First-principles data

With GFN1-xTB (tight binding), we obtain for In₇P₆As (space group R3m) a V/N of 26.8 Å³ per atom. With r2SCAN, we obtain for LuTaN₂O (space group Ima2) a bulk modulus of 229 GPa. Calculations on Pb2Ge3C (space group Cm) with GAM yield a DOS within ~0.2 eV of EF of 0.193 states/eV per atom. When unstrained BAs (zincblende, F-43m) is measured, the band gap is 1.82 eV. Calculations on cubic boron arsenide (space group F-43m) (-1% strain applied along the [001] axis) with GW (G0W0 from PBEsol) yield a calculated E_gap of 1.62 eV. With HSE06, we obtain for Ba2SnS4 (space group Ama2) a calculated E_gap of 3.55 eV. With HSE06, we obtain for BaSr₃Te₄ (space group P4/mmm) a calculated E_gap of 2.39 eV. With OFR2, we obtain for BaMgIn₃ (space group I-4m2) a DOS within ~0.2 eV of EF of 0.320 states/eV per atom. Measurements on SrCN2 (R-3m) at ambient pressure find a volume of 17.12 Å³/atom (293 K, diffraction). Calculations on beta-strontium cyanamide (at 4 GPa) with PBEsol yield a V/N of 16.0 Å³ per atom. Calculations on Sc₃GaO (space group Pm-3m) (constrained to the Sc₃AlO lattice) with LDA (remark: without LO-TO splitting) yield a maximum zone-center phonon frequency (no LO-TO splitting) of 526 cm-1. Calculations on η-manganese(II) nitride (space group I4/mmm) (under biaxial strain of +1.5% in the (001) plane) with TM yield a net magnetic moment μ of 0.00 Bohr magnetons per atom. When CdSe0.4Te0.6 (alloy) is measured, the band gap is 1.32 eV (minimum of gap versus composition). With HSE06, we obtain for Cd5Se2Te3 (space group R3m) a calculated E_gap of 1.04 eV. With WC, we obtain for Ta₄GaSi (space group I422) a DOS within ~0.2 eV of EF of 0.559 states/eV per atom. Calculations on Tl₂Pb₂S₃ (space group C2/m) with rVV10 yield a CBM effective mass of 0.19 m0. With MACE-MPA-0 (machine-learned potential), we obtain for Na₂Al₂S₃Te (space group C2) a shear modulus (VRH average) of 11.73 GPa, an E_VRH of 31.25 GPa, a Poisson's ratio (Voigt–Reuss–Hill average) of 0.331, a longitudinal acoustic velocity (polycrystalline average) of 4.198 km/s, a polycrystalline transverse sound velocity of 2.108 km/s and an elastic Debye temperature θD of 239.3 K. With MS-PBEl, we obtain for Cs₃Ag₂I (space group P4/mmm) a calculated E_gap of 0.69 eV. With WC, we obtain for dinickel boride (Ni₂B) (space group I4/mcm) (under biaxial strain of -2% in the (001) plane) a DOS within ~0.2 eV of EF of 0.556 states/eV per atom.